Calculated properties

Formula	Symmetry	System	Theory	Remark	Result	expt.
tetragonal Li8Pb	#139	-	PET-OMat-S (machine-learned potential)	without LO-TO splitting	highest zone-center phonon 330 cm⁻¹	-
trigonal Co6NiTa2Ti2	#156	-	r2SCAN meta-GGA	-	density 10.34 g/cm³; mean distance to the nearest neighbour 2.395 Å; lattice constant a 4.040 Å; lattice constant c 9.884 Å; mean distance from the Ti site to its first shell of neighbours 2.542 Å	-
Cu3In2	P-3m1	-	r2SCAN meta-GGA	-	volume 16.7 Å³ per atom	-
Hf4Zr2InBi2	Amm2	-	HISS	-	density of states within about 0.2 eV of the Fermi level 0.257 states/eV per atom	-
cubic CdPo	#216	-	r2SCAN meta-GGA	-	volume 38.5 Å³ per atom	volume = 37.01 Å³/atom (diffraction)
SrCdS2O8	R-3	on the lattice of SrMgS2O8	r2SCAN meta-GGA	-	mean distance to the nearest neighbour 1.641 Å; mean distance from the Cd site to its 6 nearest neighbours 2.272 Å	-
orthorhombic Au2Cu3	#43	-	DFT (PBEsol)	-	density of states within about 0.2 eV of the Fermi level 0.331 states/eV per atom; energy relative to the R-3m structure -46.69 meV/atom	-
rhombohedral AlGa3PSb3	#160	-	r2SCAN meta-GGA	-	volume 26.8 Å³ per atom	-
hexagonal AuCdSb	#186	-	HSE06 hybrid DFT	doubtful: it includes the strain energy of another functional's geometry	formation energy -0.06 eV per atom	-
tetragonal AuLa2LiO2Se2	#115	-	RS-DDH	-	theoretical band gap 2.25 eV	-
orthorhombic Co6RhRu	#25	+2% biaxial strain in the (001) plane, other dimensions held	r2SCAN meta-GGA	-	magnetic moment 1.47 μB per atom	-
cubic GeHfIrLi	#216	-	DFT (PBEsol)	-	static dielectric constant 26.6	-
Lu4Co2Sn5	C2/m	-	DFT (PBEsol)	-	density of states within about 0.4 eV of the Fermi level 0.601 states/eV per atom	-
monoclinic Pb5SrTe6	#12	-	r2SCAN meta-GGA	-	electron effective mass 0.18 electron masses	-
Rh4NiPdZn6	I4/mmm	-	DFT-LDA	doubtful: it includes the strain energy of another functional's geometry	formation energy -0.39 eV per atom	-
ST12 Si	-	-	r2SCAN meta-GGA	-	elastic constant C33 131.2 GPa; elastic constant C44 72.40 GPa; Poisson's ratio (Hill average) 0.177; Vickers hardness (empirical estimate) 10.47 GPa; longitudinal speed of sound in a polycrystal 8.336 km/s; transverse speed of sound in a polycrystal 5.220 km/s	Si (Fd-3m): transverse speed of sound = 5.5 km/s; Si (cubic, Fd-3m): Knoop hardness = 1150 kgf/mm², or 11.28 GPa (298 K), longitudinal speed of sound = 8.98 km/s (0 K); Si (diamond cubic, Fd-3m): Poisson's ratio = 0.28 (300 K, (100) orientation)
hcp Kr	-	at 1.5 GPa	rVV10	-	bulk modulus 15 GPa	Kr (fcc, Fm-3m) at ambient pressure: bulk modulus = 3.5 GPa (low temperature)
rutile-type O2Ru	-	-	OFR2	-	density of states within about 0.2 eV of the Fermi level 0.553 states/eV per atom	-
hexagonal AgCu7	#187	-	r2SCAN meta-GGA	-	density 8.499 g/cm³; mean distance to the nearest neighbour 2.371 Å; lattice constant a 4.119 Å; lattice constant c 7.349 Å; mean distance from the Ag site to its 11 nearest neighbours 2.575 Å	-
hexagonal RbSe4TlY2	#187	+2% biaxial strain in the (11-20) plane	SG4	doubtful	electron effective mass 0.66 electron masses	-
Y2Pt3PdGa2	P3m1	-	MACE-MPA-0 (machine-learned potential)	without LO-TO splitting	highest zone-center phonon 183 cm⁻¹	-
orthorhombic Al2As6Ga5InP2	#42	-1.5% biaxial strain in the (001) plane	HSE06 hybrid DFT	-	theoretical smallest direct gap 1.709 eV	-
rhombohedral CoLa2	#166	-	vdW-DF-C09	doubtful: it includes the strain energy of another functional's geometry	formation energy -0.02 eV per atom	-
hexagonal NiSb2W	#194	-	r2SCAN meta-GGA	-	lattice constant a 3.787 Å; lattice constant c 12.07 Å; density 10.77 g/cm³; mean distance to the nearest neighbour 2.614 Å	-